{"formula": "Pt2FeMn3", "sg": "P4/mmm", "xc": "DFT-PBEsol", "volume per atom [Å3/atom]": 13.0}
{"formula": "AlPdLi2", "sg": "F-43m", "measured": "volume 13.72 Å³/atom (diffraction)", "xc": "DFT (LDA)", "volume per atom [Å3/atom]": 13.4}
{"formula": "WNb2Ge2", "sg": "P4/mbm", "xc": "DFT-PBEsol", "volume per atom [Å3/atom]": 15.9}
{"formula": "C14H8S6", "sg": "P2_1/c", "case": "at 2 GPa", "measured": "C14H8S6 (P21/c) at ambient pressure: volume 13.42 Å³/atom (298 K, diffraction)", "xc": "HSE06+D3(BJ)", "volume per atom [Å3/atom]": 11.4}
{"formula": "1T-VS2", "sg": "P-3m1", "case": "at 3 GPa", "xc": "DFT (LDA)", "volume per atom [Å3/atom]": 14.9}
{"formula": "SnPtU", "sg": "P-62m", "measured": "SnPtU (F-43m): volume 24.14 Å³/atom (diffraction)", "xc": "DFT-PBEsol", "volume per atom [Å3/atom]": 21.3}
{"formula": "WTeO6", "sg": "P6/mmm", "xc": "PET-OMat-S (machine-learned potential)", "volume per atom [Å3/atom]": 15.3}
{"formula": "BAlPSb", "sg": "Pmm2", "xc": "DFT (r2SCAN)", "volume per atom [Å3/atom]": 18.9}
{"formula": "CrScO4", "sg": "I4_1/amd", "case": "spins ferromagnetic", "xc": "DFT (r2SCAN)", "volume per atom [Å3/atom]": 11.7}
{"formula": "Pd5CoC2", "sg": "C2", "xc": "DFT-PBEsol", "volume per atom [Å3/atom]": 12.2}
{"formula": "AuAgK2O2", "sg": "C2/m", "xc": "DFT (r2SCAN)", "volume per atom [Å3/atom]": 25.9}
{"formula": "C6H8N2Se2", "sg": "P2_1/c", "xc": "PBEsol+D3", "volume per atom [Å3/atom]": 10.5}